Simulation summary

compound	symmetry	case	theory	remark	result	experiment
PtNiPdFe	P4/mmm	+2.4% biaxial strain in the (001) plane, other dimensions held	DFT (PBEsol)	doubtful	strain energy Es 21.49 meV/atom	-
NiSi2	Fm-3m	-	GFN1-xTB (tight binding)	-	cell volume per atom 15.0 Å³ per atom	volume 13.17 Å³/atom (diffraction)
GeSb2Te4	-	isolated sheet	DFT (PBEsol)	-	E_vac − E_VBM 4.83 eV	-
Fe3Ba2As4	Ibam	-	DFT (PBE)	-	lattice parameter a 11.75 Å; lattice parameter b 12.43 Å; cell length c 5.701 Å	-
VWS2Se2	P-6m2	-	DFT (PBE)	doubtful: it includes the strain energy of another functional's geometry	ΔHf -0.73 eV atom⁻¹	-
PbAg2P2O7	P-1	-1% uniaxial strain along [100]	DFT (PBE)	-	computed energy gap 2.16 eV	-
WS3	P4/nmm	-	PET-MAD-S 1.6 (machine-learned potential)	-	cell volume per atom 28.3 Å³ per atom	-
SiPb	P63mc	at 2 GPa	DFT (LDA)	-	computed energy gap 0.00 eV	-
Pd2Si	P63/mmc	-	DFT (LDA)	doubtful: it includes the strain energy of another functional's geometry	ΔHf -0.53 eV atom⁻¹	Pd2Si (P-62m): formation enthalpy -240 kJ/mol (298 K)
Sc3Y2N5	C2/m	-1.5% biaxial strain in the (001) plane	DFT (PBEsol)	-	lattice parameter a 10.17 Å; lattice parameter b 4.585 Å; cell length c 7.295 Å; volumetric mass density 5.208 g/cm3; mean NN distance 2.240 Å; shortest Y–neighbor distance in the first coordination shell 2.293 Å	-
zinc-blende Si0.5Ge0.5	-	-	DFT (PBE)	-	computed energy gap 0.62 eV	Si0.5Ge0.5 (alloy, amorphous): optical gap 1.45 eV (film, hydrogenated a-Si,Ge:H, about 50 at.% Ge, glow discharge, Tauc plot)
ZnSO4	F-43m	at 6 GPa	DFT (PBEsol)	-	computed Eg^dir 4.946 eV	-